Computed values

Q: What does LDA give for GdIn3 in Pm-3m, No. 221 (remark: in its own antiferromagnetic order)?
A: The net magnetic moment is 0.00 μB/atom.

Q: What does PBE0 give for Cr2SiO4 in Fddd, No. 70 (remark: in its own antiferromagnetic order)?
A: The net magnetic moment is 0.00 μB/atom.

Q: What does r²SCANh give for orthoferrite TbFeO3 (remark: in its own antiferromagnetic order; 4f moments left out)?
A: The net magnetic moment is 0.00 μB/atom.

Measurements on LuFe2O4 (R-3m) find a saturation moment per atom of 0.4143 μB (charge-ordered layered rhombohedral-derived, magnetisation).
Task: estimate the LAK result for LuFe2O4 in R-3m, No. 166 (remark: in its own antiferromagnetic order).
Answer: net magnetic moment 0.00 μB/atom